Computed values

crystal & symmetry & case & theory & remark & atomic volume [A^3/atom] & measured \\
\hline
B2 WMo & - & - & PBE & - & 16.0 & - \\
HfTiCSi & R3m, no. 160 & - & r2SCAN & - & 14.3 & - \\
Hf$_{2}$SrBaO$_{6}$ & Cmmm, No. 65 & -0.75% strain applied along the [100] axis & PBEsol & - & 14.0 & - \\
Mg$_4$CdO$_5$ & Immm, no. 71 & - & PBE+D3 & - & 10.3 & - \\
copper scandium oxide & R3m, no. 160 & - & SevenNet-l3i5 (machine-learned potential) & - & 13.0 & CuScO2 (P63/mmc): volume 12.79 Å³/atom (250 K, diffraction) \\
ScSbSe$_2$Te & P2/m, no. 10 & - & PBE+D3(BJ) & - & 26.7 & - \\
spinel CuGa2O4 & Fd-3m & - & PET-OMat-S (machine-learned potential) & - & 10.8 & - \\
GaAl$_2$As$_3$ & Cmcm, no. 63 & P = 6 GPa & AM05 & - & 20.5 & - \\
WRu$_2$Al & Fm$\bar{3}$m, no. 225 & - & PBE & - & 14.4 & - \\
In2Ga2P3As & R3m & +3% uniaxial strain along [0001] & MACE-MPA-0 (machine-learned potential) & - & 24.8 & - \\
CaSi2 & P4132 & - & MACE-MPA-0 (machine-learned potential) & - & 21.4 & CaSi2 (P-3m1): volume 22.25 Å³/atom (diffraction) \\
HfTi & Cm & - & PET-MAD-S 1.6 (machine-learned potential) & - & 20.1 & - \\
CaWO$_3$ & Pm$\bar{3}$m, no. 221 & P = 2 GPa & PBEsol & - & 12.1 & - \\
VPtNi & Imm2 & +1% uniaxial strain along [100] & PBEsol & - & 12.7 & - \\
Mn$_5$FeSn$_2$ & Amm2, no. 38 & - & PBEsol & - & 13.2 & - \\
CrNbS$_2$O$_{10}$ & P4, no. 75 & uniaxial strain ∥ [100]: +3% & SevenNet-0 (machine-learned potential) & doubtful: the cells may differ in a second way, such as a distortion that only some of them made, so their differences needn't come from the stated change & 12.3 & - \\